{"compound": "WMoGe2Si2", "space_group": "Cm", "method": "GGA-PBE", "atomic volume [Å³ per atom]": 14.5}
{"compound": "half-Heusler TiPtGe", "space_group": "F-43m", "method": "PET-MAD-S 1.6+D3(BJ) (machine-learned potential)", "atomic volume [Å³ per atom]": 17.3}
{"compound": "Sb3As", "space_group": "R3m", "method": "LDA", "atomic volume [Å³ per atom]": 27.0}
{"compound": "half-Heusler MgPtSb", "space_group": "F-43m", "method": "PET-OMAD-S (machine-learned potential)", "atomic volume [Å³ per atom]": 20.6}
{"compound": "IrCoSi2", "space_group": "P21", "method": "SevenNet-l3i5 (machine-learned potential)", "atomic volume [Å³ per atom]": 12.3}
{"compound": "Ba5P4", "space_group": "Pnma", "method": "GGA-PBEsol", "atomic volume [Å³ per atom]": 31.7, "experiment": "volume 32.10 Å³/atom (diffraction)"}
{"compound": "rock-salt ZrN", "space_group": "Fm-3m", "method": "GGA-PBE", "atomic volume [Å³ per atom]": 12.2, "experiment": "volume 11.99 Å³/atom (diffraction)"}
{"compound": "Sn2Si2SSe7", "space_group": "P1", "method": "r²SCAN", "atomic volume [Å³ per atom]": 29.1}
{"compound": "NaLiNb2O6", "space_group": "R3", "method": "GGA-PBE", "atomic volume [Å³ per atom]": 11.8}
{"compound": "rock-salt magnesium sulfide", "method": "GGA-PBE", "atomic volume [Å³ per atom]": 17.9, "experiment": "volume 17.61 Å³/atom (diffraction)"}
{"compound": "BaSr2O3", "space_group": "P-3m1", "method": "MACE-MPA-0 (machine-learned potential)", "atomic volume [Å³ per atom]": 18.9}
{"compound": "Pb2TeSe", "space_group": "P4/mmm", "method": "r²SCAN", "atomic volume [Å³ per atom]": 32.3}
{"compound": "LaSO", "space_group": "Cmce", "method": "SevenNet-0 (machine-learned potential)", "atomic volume [Å³ per atom]": 19.6, "experiment": "volume 19.43 Å³/atom (diffraction)"}
{"compound": "InAlSb2", "space_group": "R3m", "method": "PET-OMAD-S+D3(BJ) (machine-learned potential)", "atomic volume [Å³ per atom]": 30.6}
{"compound": "rock-salt calcium telluride", "space_group": "Fm-3m", "method": "PET-OMat-S (machine-learned potential)", "atomic volume [Å³ per atom]": 32.8, "experiment": "volume 31.93 Å³/atom (diffraction)"}
{"compound": "Cd4Se2STe", "space_group": "Pmm2", "method": "PET-OMat-S (machine-learned potential)", "atomic volume [Å³ per atom]": 30.4}